DFT results

| Crystal | Symmetry | Case | Functional | Remark | Result | expt. |
|---|---|---|---|---|---|---|
| tetragonal RuB (ruthenium monoboride) | #109 | (110)-oriented surface, thickness t = 6.0 Å | HSE | - | electron work function 4.21 eV | - |
| monoclinic In5AlAsP3Sb2 | #6 | - | SG4 | - | atomic volume 27.8 Å^3/atom | - |
| monoclinic calcium zinc arsenide (CaZnAs) | #12 | (010)-oriented surface, thickness t = 8.4 Å | r²SCAN | - | surface energy 0.70 J/m^2 | - |
| copper antimonide (Cu8Sb) | - | film with its surfaces parallel to the (110) planes, thickness ≈ 11 Å, Ag substituted for the outermost Cu | LDA | - | electron work function 4.92 eV | - |
| trigonal nickel platinum iodide (NiPt2I9) | #150 | - | GGA-PBEsol | - | formation energy from the elements -0.24 eV/atom | - |
| rhombohedral LiN3 (lithium azide) | #166 | (11-20)-oriented surface, thickness t = 8.1 Å | r²SCAN | - | theoretical bandgap 3.93 eV | - |
| monoclinic IrPd3Ge2Si2 | #6 | As substituting for Ge (AsGe) (site 2 of 2), 25% As doping | HSE | - | average DOS within approximately ±0.4 eV of the Fermi level 0.212 states/eV per atom | - |
| TiNiSi-type MnCoGe | - | (010)-oriented surface, thickness t = 7.4 Å | HSE | - | net spin moment 1.80 Bohr magnetons per atom | - |
| trigonal AgAlS2 (silver aluminum sulfide) | #156 | - | LMBJ | - | theoretical width of the largest electronic gap close to EF 2.928 eV; theoretical energy separation between the highest filled and lowest empty states 2.928 eV | AgAlS2 (I-42d): band gap = 3.13 eV (single crystal, room-temperature gap) |
| monoclinic thallium rhenium bromide (Tl2ReBr6) | #12 | 2D sheet, 1L | LDA | not the ground state | net spin moment 0.33 Bohr magnetons per atom | - |
| orthorhombic Cu2GeS2Se | #44 | - | r2SCAN+D3(BJ)-ATM | - | average DOS within approximately ±0.4 eV of the Fermi level 0.077 states/eV per atom | - |
| orthorhombic Mn-Al compound MnAl2 | #70 | (010)-oriented surface, thickness t = 3.9 Å | PBEsol+SOC | - | electron work function 4.69 eV | - |
| Fe2IrRh3Pt3 | Cm | - | MACE-MPA-0 (machine-learned potential) | not the ground state | bulk modulus B0 253 GPa | - |
| orthorhombic mercury phosphide (HgP2) | #33 | Cd substituting for Hg (CdHg), 25% Cd doping | r²SCAN | - | theoretical width of the largest electronic gap close to EF 1.443 eV; theoretical energy separation between the highest filled and lowest empty states 1.443 eV | - |
| Hf2PtAu | P21/m | (010) surface, 8.7 Å film | HSE | - | electron work function 4.17 eV | - |
| SrLaCoH6 | F-43m | (110) surface, 7.7 Å film | r²SCAN | doubtful | electron work function 2.93 eV | - |
| tetragonal barium gold zinc germanide (Ba2Au3Zn4Ge) | #115 | - | GGA-PBEsol | - | average DOS within approximately ±0.4 eV of the Fermi level 0.478 states/eV per atom | - |
| zinc-blende GaP | F-43m | V substituting for Ga, 1 in 27 | HSE06+SOC | doubtful: the step to a band edge, which was taken from another method's bands, may not hold here | theoretical width of the largest electronic gap close to EF 1.736 eV; theoretical energy separation between the highest filled and lowest empty states 1.736 eV | GaP (F-43m): band gap = 2.24 eV (p-type) |
| rhombohedral sodium lithium tin bromide (NaLiSn2Br6) | #146 | neutral missing Br atom (VBr) (site 2 of 2), periodic cell with 30 atoms | LC-ωPBE | doubtful | theoretical width of the largest electronic gap close to EF 5.456 eV | - |
| hexagonal Y-Mn-Ga-Sn compound YMn6Ga2Sn4 | #191 | Pb substituting for Sn (PbSn) (8-fold site), 1/12 substitution | SCAN+rVV10 | doubtful: it includes the strain energy of another functional's geometry | substitutional energy 0.65 eV | - |
| tetragonal Cr-Rh-Sn compound CrRh6Sn | #123 | neutral missing Sn atom (VSn), 32-atom cell, chemical potentials of the pure elements | GGA-PBEsol | - | formation energy 3.78 eV | - |
| Fe4Pt2Pd3 | C2/m | (100) surface, 8.0 Å film | PBEsol+SOC | doubtful: it includes the strain energy of another functional's geometry | surface energy 2.31 J/m^2 | - |
| orthorhombic Mn-Zn-Ga compound Mn2Zn5Ga | #55 | neutral missing Mn atom (VMn), 32-atom cell, chemical potentials of the pure elements | r²SCAN | - | formation energy 1.02 eV | - |
| CsCl-type CaPd | Pm-3m | (110) surface, 14.7 Å film | HISS | - | theoretical bandgap 0.00 eV | - |